Cs2H2SiP4O14 (P-1): theory against experiment

Volume. Calculations give 14.6 Å³/atom with r²SCAN. Measurements give 14.38 Å³/atom (diffraction).